Calculated properties

HSE06 predicts that GaIr2Ti [Fm-3m] (lattice fixed to that of MnIr2Ga) (remark: without LO-TO splitting) has a highest optical phonon frequency at Γ of 265 cm-1.

PBEsol gives plumbic oxide (PbO2) [I4/m] (uniaxial strain ε = -3% along [110]) (remark: without LO-TO splitting) a highest optical phonon frequency at Γ of 604 cm-1. As measured, unstrained PbO2 (P42/mnm) has a highest zone-centre phonon of 653 cm⁻¹ (Raman).

PET-MAD-S 1.6 (machine-learned potential) predicts that IrCsTe2 [P6_3/mmc] (remark: without LO-TO splitting) has a highest optical phonon frequency at Γ of 168 cm-1.

PBEsol gives Al3Ni2Cu [P4/mmm] (remark: without LO-TO splitting) a highest optical phonon frequency at Γ of 363 cm-1.

r²SCAN predicts that Zn2GeSiSbP3 [P1] (lattice fixed to that of Zn2SnSiSbP3) (remark: without LO-TO splitting) has a highest optical phonon frequency at Γ of 418 cm-1.

PBEsol predicts that ScIn2AlN4 [Cmmm] (remark: without LO-TO splitting) has a highest optical phonon frequency at Γ of 645 cm-1.

PBEsol predicts that Tl2S [P-3m1] (remark: doubtful: it relaxed to a cell whose proportions differ from the given one's by over 8%; without LO-TO splitting) has a highest optical phonon frequency at Γ of 164 cm-1.

SevenNet-l3i5 (machine-learned potential) gives Al2GaZnIr2Ti3 [Amm2] (remark: without LO-TO splitting) a highest optical phonon frequency at Γ of 322 cm-1.